{"formula": "YbPdTl", "sg": "P31m, no. 157", "case": "Zr_Yb center, 1 of 9 replaced", "xc": "DFT-PBEsol", "energy of substitution [eV]": 0.75}
{"formula": "delafossite CuInO2", "sg": "R-3m", "case": "P substituting for O, 1 in 14", "xc": "DFT-PBEsol", "total magnetization of the cell [μ_B]": 1, "largest atomic spin magnetic moment [μ_B]": 0.103}
{"formula": "NbTe2", "sg": "P63/mmc, no. 194", "xc": "LDA (VWN)", "computed band gap [eV]": 0.00, "experiment": "NbTe2 (phase not stated): band gap 0 eV (metallic, no gap)"}
{"formula": "ordered Ga0.2Al0.8P0.2As0.8", "sg": "Imm2, no. 44", "case": "(0 1 0)-oriented surface, 10.0 Å slab", "xc": "AM05", "electron affinity [eV]": 4.28}
{"formula": "Ba2SiSe3S", "sg": "P21, no. 4", "xc": "MACE-MPA-0 (machine-learned potential)", "transverse acoustic velocity vT in polycrystalline form [km s⁻¹]": 1.732, "Debye temperature ΘD from the average sound velocity [K]": 183.4}
{"formula": "PbTe2", "sg": "Pa-3, no. 205", "case": "(0 0 1)-oriented surface, 11.4 Å slab", "xc": "DFT-PBEsol", "electron affinity [eV]": 3.83}
{"formula": "La4PdPt3P2As2O4", "sg": "Fmm2, no. 42", "xc": "DFT-HSE06", "computed band gap [eV]": 0.00}
{"formula": "BaZrO3", "sg": "I4/mcm, no. 140", "xc": "DFT-r2SCAN", "average volume per atom [Å³ per atom]": 14.9, "experiment": "BaZrO3 (Pm-3m): volume 14.73 Å³/atom (diffraction)"}
{"formula": "ordered Zr0.5Ti0.5PtSi", "sg": "R3m, no. 160", "case": "V_Pt× center (next to 4 Si, 3 Ti and 1 Zr), 24-site supercell", "xc": "DFT-HSE06", "computed width of the largest electronic gap close to EF [eV]": 1.006, "computed ε(lowest unoccupied) − ε(highest occupied) [eV]": 1.006}
{"formula": "ordered Mg0.8Zn0.2Ag", "sg": "P4/mmm, no. 123", "xc": "OFR2", "average DOS within approximately ±0.2 eV of the Fermi level [states/eV per atom]": 0.262}
{"formula": "MgZn2F6", "sg": "P-31m, no. 162", "xc": "DFT-PBEsol", "remark": "without LO-TO splitting", "highest Γ-point phonon frequency [1/cm]": 466}
{"formula": "MgHfO3", "sg": "R-3, no. 148", "xc": "SevenNet-0 (machine-learned potential)", "average volume per atom [Å³ per atom]": 11.7}
{"formula": "LaAlPbGe", "sg": "P3m1", "xc": "SevenNet-0 (machine-learned potential)", "bulk modulus B [GPa]": 48}
{"formula": "ordered ZrIn0.5Al0.5", "sg": "I4/mmm, no. 139", "xc": "DFT-PBEsol", "average DOS within approximately ±0.4 eV of the Fermi level [states/eV per atom]": 0.681}
{"formula": "BaSrGeSe4", "sg": "P21/m", "xc": "DFT-r2SCAN", "a-axis lattice constant [Å]": 7.099, "b-axis length [Å]": 7.094, "cell length c [Å]": 8.853}
{"formula": "Y2SbTe", "sg": "R-3m, no. 166", "xc": "DFT-PBEsol", "E_f [eV atom⁻¹]": -1.33}
{"formula": "Co4PdNi", "sg": "P-6m2, no. 187", "case": "V_Co× center (next to 9 Co and 3 Pd), vs. pure elements, 54 atoms/cell", "xc": "DFT-r2SCAN", "formation enthalpy [eV]": 1.75}
{"formula": "Cs4KCuBi2", "sg": "R-3m", "xc": "BEEF-vdW", "E_f [eV atom⁻¹]": -0.30}
{"formula": "HfTaNb6", "sg": "Amm2, no. 38", "case": "V_Nb× center (site 4 of 4), vs. pure elements, 32 atoms/cell", "xc": "r2SCAN+SOC", "remark": "doubtful: it includes the strain energy of another functional's geometry", "formation enthalpy [eV]": 2.59}
{"formula": "K3MnH5", "sg": "I4/mcm, no. 140", "xc": "DFT (LDA)", "remark": "not the ground state", "largest atomic spin magnetic moment [μ_B]": 4.620}
{"formula": "PtPdSi2", "sg": "Pmc21, no. 26", "case": "(0 1 0)-oriented surface, 18.0 Å slab", "xc": "DFT (LDA)", "work function [eV]": 4.87}
{"formula": "Zr2CoRh2Ni3", "sg": "F222", "xc": "DFT-PBEsol", "calculated density [g cm⁻³]": 9.631, "average nearest-neighbor distance [Å]": 2.633, "a-axis lattice constant [Å]": 7.581, "b-axis length [Å]": 7.616, "cell length c [Å]": 14.89, "average distance from Rh to its 12 nearest neighbors [Å]": 2.682}
{"formula": "Li2ZnHfS4", "sg": "P-42m", "xc": "DFT-PBEsol", "average volume per atom [Å³ per atom]": 20.9}
{"formula": "Mg3Ru2PtSn3", "sg": "P-62m, no. 189", "case": "(10-10)-oriented surface, 6.5 Å slab", "xc": "DFT-PBEsol", "work function [eV]": 4.38}
{"formula": "CsVSe2", "sg": "C2/c, no. 15", "case": "(1 0 0)-oriented surface, 10.5 Å slab", "xc": "DFT-r2SCAN", "magnetic moment per atom [μ_B/atom]": 0.50}
{"formula": "GdCuOSe", "sg": "P4/nmm, no. 129", "xc": "DFT-PBEsol", "a-axis lattice constant [Å]": 3.876, "cell length c [Å]": 8.569, "experiment": "a = 3.927 Å"}
{"formula": "MnB4", "sg": "Pnnm, no. 58", "case": "(0 1 0)-oriented surface, 10.7 Å slab", "xc": "DFT-HSE06", "largest atomic spin magnetic moment [μ_B]": 2.212}
{"formula": "LaHfAu2Ga2", "sg": "P-6m2, no. 187", "case": "(11-20)-oriented surface, 6.7 Å slab", "xc": "HSE12s", "remark": "doubtful: it includes the strain energy of another functional's geometry", "surface energy σ [J m-2]": 1.44}
{"formula": "MgAuCu2", "sg": "I4/mmm, no. 139", "case": "(1 0 0)-oriented surface, 7.7 Å slab", "xc": "r2SCAN+SOC", "remark": "doubtful", "average DOS within approximately ±0.2 eV of the Fermi level [states/eV per atom]": 0.309}
{"formula": "Ir3Pt", "sg": "I4/mmm", "case": "Ni substituting for Pt, 1 in 8", "xc": "DFT-r2SCAN", "a-axis lattice constant [Å]": 3.850, "cell length c [Å]": 7.734, "mean distance between the dopant and its 12 nearest neighbours [Å]": 2.697, "atomic volume change ΔΩ/Ω0 [%]": -0.877}
{"formula": "Pd4AgSn", "case": "(100) film, ~8 Å thick, indexed on the ordered crystal's axes", "xc": "HSE12", "remark": "doubtful", "work function [eV]": 4.43}
{"formula": "BaRuRhP2", "sg": "I-4m2, no. 119", "case": "B_i× center, 25-site supercell", "xc": "HISS", "average DOS within approximately ±0.4 eV of the Fermi level [states/eV per atom]": 0.230}